Computed values

Compound & Space group & Case & Functional & V/N [A^3/atom] & observed \\
\hline
Ca6MgNiSn & Immm & - & r2SCAN & 30.9 & - \\
AcSbTe & P4/nmm & - & r2SCAN & 34.3 & - \\
Li4SiS4 & P42/nmc & - & PBEsol & 18.9 & - \\
BaY2S4 & Cmcm & - & r2SCAN & 26.0 & - \\
(C2H6O2Se)(CH4O2Se) & P1 & - & r²SCAN+D4 & 10.2 & - \\
Li2FeC & P6/mmm & spin-unpolarized & r2SCAN & 10.9 & - \\
MnFe2Se4 & I222 & - & r2SCAN & 25.6 & - \\
Na3BiO4 & C2/c & - & PBE & 13.6 & Na3BiO4 (P2/c): volume = 13.08 Å³/atom (diffraction) \\
WBr2Cl & Fddd & - & r²SCAN+U & 29.5 & - \\
ZrFe4P2 & P4_2/mnm & - & r²SCAN+rVV10 & 12.7 & - \\
MoPO4 & P4_122 & - & r²SCAN+U & 11.4 & - \\
RbMo3O8 & P-3m1 & - & HSE06 & 18.7 & - \\
In2AlBr6 & P-4 & - & r²SCAN+rVV10 & 34.0 & - \\
Cu2ZnGa2S5 & C2 & - & r2SCAN & 18.8 & - \\
BaCe3N & Pm-3m & - & PBE & 25.4 & - \\
Pr3MgAu5 & P6_3/mcm & - & r2SCAN & 23.9 & - \\
CoGe & Pnma & - & r2SCAN & 13.1 & - \\
Cs3Cr2Cl7F2 & Cm & - & r²SCAN+U & 27.8 & - \\
Sr5Co2Fe2O11 & C2/m & - & r²SCAN+U & 13.4 & - \\
ThICl3 & I2_13 & - & PBE & 44.0 & - \\
Ra2BiTaO6 & R3 & - & HSE06 & 18.2 & - \\
CaMgSn2N4 & R-3m & - & r2SCAN & 12.1 & - \\
CaGdAlO4 & I4mm & - & PBE & 11.7 & - \\
Ta2Ir2InSb & I-42d & - & PBE & 20.2 & - \\
LiCl & F-43m & - & PBE & 21.0 & LiCl (Fm-3m): volume = 17.00 Å³/atom (diffraction) \\
SnF2 & P41 & - & HSE06+D3 & 21.6 & SnF2 (P212121): volume = 18.11 Å³/atom (diffraction) \\
CsLiHfF6 & P312 & - & HSE06 & 19.1 & - \\
CsLi3F4 & P4/nmm & - & r²SCAN+rVV10 & 12.0 & - \\
SbAsTeS & P2_1/m & - & vdW-DF-cx & 25.9 & - \\
Na3AsS3 & P2_13 & - & r2SCAN & 22.2 & volume = 22.45 Å³/atom (diffraction) \\
rhombohedral perovskite LaCrO3 & - & - & r²SCAN+U & 11.8 & volume = 11.79 Å³/atom (diffraction) \\
CaBi3 & Cmcm & - & r2SCAN & 32.0 & - \\